First-principles data

Formula; Space group; Functional; Remark; Volume [Å³ per atom]; measured
hexagonal Cu5Mo; P-62m; SevenNet-l3i5 (machine-learned potential); -; 12.6; -
C20H24N4O10; P-1; rVV10; doubtful: the cell isn't fully relaxed; 9.1; volume 9.40 Å³/atom (90 K, diffraction)